DFT results

- SnS2 [Fd-3m], (001) surface, 10.5 Å film: PBE ionization energy 6.00 eV [experimental value: SnS2 (2H polytype, hexagonal layered, P-3m1): ionisation energy 6.44 eV (single crystal, (001) face, 300 K, XPS valence band and secondary electron cut-off)]